First-principles data

## SrCu2O3 [Cmmm]
DFT (r2SCAN) results
volume: 13.2 Å³/atom

## MnCoF6 [R-3]
hybrid DFT (HSE06) results
remark: not the ground state
volume: 12.7 Å³/atom

## V4CuZn [P4/mmm]
PET-OMat-S (machine-learned potential) results
volume: 13.3 Å³/atom

## LiZnP [F-43m]
DFT (LDA) results
volume: 14.6 Å³/atom
lab value: volume 16.08 Å³/atom (diffraction)